compound  symmetry  system  functional  remark  theoretical band gap E_g [eV]  measured
Mg1 Pd2 Sc3  -  slab model of the (110) surface, about 12 Å thick, with Li for the outermost Mg  PBEsol  -  0.00  -
Bi3InSe6  P21/m  (010) surface, 4.1 Å film  r²SCAN  -  1.46  Bi1.5In0.5Se3 (alloy, R-3m): band gap 0.6 eV (film, optical)
Ag2 Ra1 Se4 Sn1 (100) surface  I222  10.5 Å film  BEEF-vdW  doubtful: the cells may differ in a second way, such as a distortion that only some of them made, so their differences needn't come from the stated change  0.82  -
Be1 Ge1 N2 (010) surface  Pna2_1  14.8 Å film  vdW-DF2  -  2.65  bulk Be1 Ge1 N2 (Pmc21): band gap 4.9 eV (powder, diffuse reflectance)